First-principles data

formula	symmetry	system	theory	remark	result	lab value
InAlN2	P3m1	-	WC	-	theoretical minimum direct band gap 0.964 eV	Al0.5In0.5N (alloy, wurtzite, P63mc): optical gap 2.56 eV (film, sputtered on sapphire, degenerate n-type 10^20-10^21 cm-3, Burstein-Moss shifted)
Ru3Ti	Pm-3m	-	HISS	-	cell volume per atom 13.6 A^3/atom	-
C6H6N2O2Te	P-1	-	r²SCAN+rVV10	-	cell volume per atom 11.3 A^3/atom	-
Al4GaB3Sb8	Cm	-	SevenNet-0 (machine-learned potential)	-	ΔEf 0.17 eV atom⁻¹	-
TaNbS4	P-3m1	+1% biaxial strain in the (0001) plane	SCAN+rVV10	-	theoretical energy gap 0.00 eV	-
Sc2YTe3	P-3m1	-	r2SCAN	-	ΔEf -1.36 eV atom⁻¹	-
ZnNi8	I4/mmm	-	HISS	doubtful: the cell isn't fully relaxed	cell volume per atom 12.2 A^3/atom	-
AgRbC2	P42/mmc	-	WC	doubtful	hole effective mass (harmonic mean over directions) 1.253 mₑ	-
titanium aluminum carbide 312	P63/mmc	+3% shear deformation between [1-100] and [0001]	vdW-DF-cx	-	DOS within ~0.4 eV of EF 0.327 states/eV per atom	-
CoVBaP2	I-4m2	pressure: 1.5 GPa	WC	-	theoretical energy gap 0.00 eV	-
carbon	C2/m	-	SCC-DFTB (tight binding)	-	hole effective mass (harmonic mean over directions) 0.709 mₑ	C (diamond, Fd-3m): hole mass 0.75 m_e (300 K, density-of-states)
cubic perovskite potassium cadmium fluoride	-	lattice fixed to that of RbCdF3	HSE06	-	theoretical energy gap 5.06 eV	-
Pb4SnSTe4	I4mm	-	HISS	-	theoretical minimum direct band gap 0.610 eV	-
ordered Cs0.75Na0.25Te	Immm	-	HSE06	-	ΔEf -0.93 eV atom⁻¹	-
Co4NiRu	C2/m	-	BEEF-vdW	-	theoretical energy gap 0.00 eV	-
Ba2SO	Cc	-	HSE06	-	volumetric mass density 4.635 g/cm^3; average nearest-neighbour interatomic distance 2.649 Å; unit-cell parameter a 8.542 Å; lattice parameter b 14.90 Å; length of lattice vector c 7.949 Å; lattice angle β of the conventional cell 113.9 deg	-
C8H26Al2N4	P-1	at 4.5 GPa	evGW0@r²SCAN	-	theoretical minimum direct band gap 6.494 eV	-
Mg4Ba4AsP3O2	Amm2	-	HSEsol	-	theoretical energy gap 0.93 eV	-
barium nickelate	P63mc	-	PBEsol	-	cell volume per atom 13.0 A^3/atom	volume 13.20 Å³/atom (diffraction)
ordered Pt3In0.5Al0.5	P4/mmm	-	r2SCAN	without LO-TO splitting	highest-frequency Γ mode without LO–TO splitting 243 cm^-1	-
D019 Co3Mo	P63/mmc	-	PBEsol+DMFT	-	largest local d moment surviving at long times in the paramagnet 0.222 Bohr magnetons; largest instantaneous d-shell magnetic moment 1.765 Bohr magnetons; quasiparticle mass enhancement factor m*/mb 1.517	-
C3H5NS2	P-1	pressure: 1.5 GPa	r2SCAN	-	average electron effective mass 2.53 mₑ	-
Al3In2As3Sb2	Imm2	-	PBEsol	-	average electron effective mass 0.05 mₑ	-
Sn5S2Se2Te	R3m	-	r2SCAN	-	cell volume per atom 27.6 A^3/atom	-
RaAs2O6	P-31m	+0.8% uniaxial strain along [1-100]	B1WC	-	theoretical energy gap 4.93 eV	-
Cs4Ag2PAs	Amm2	-0.8% biaxial strain in the (100) plane	HSE06	-	theoretical minimum direct band gap 1.647 eV; strain energy 0.483 meV per atom; average in-plane normal stress (+ tensile, − compressive) -0.257 GPa	-
C6Br4O6Ru2	C2/m	+1.2% shear strain between [100] and [010]	PET-OMat-S+D3(BJ) (machine-learned potential)	-	strain energy 0.023 meV per atom; τ 0.049 GPa	-
PbFI	-	2D sheet	LDA	-	conduction band minimum below the vacuum level 4.46 eV	-
Ag2NiPd9	P4/mmm	under biaxial strain of -1% in the (001) plane	MACE-MPA-0 (machine-learned potential)	-	strain energy 1.190 meV per atom; average in-plane normal stress (+ tensile, − compressive) -1.270 GPa	-
In4Ga3As4Sb3	R3m	under biaxial strain of +1% in the (0001) plane	SOGGA11	-	strain energy 1.884 meV per atom; average in-plane normal stress (+ tensile, − compressive) 0.963 GPa	-
W3ReO12	Im-3m	-	PBEsol+U	-	frequency of the lowest Γ-point optical mode (negative values denote imaginary frequencies) -61.00 cm^-1	-
Al9CoRuNb	R3	-	PET-OMat-S (machine-learned potential)	-	ΔEf -0.26 eV atom⁻¹	-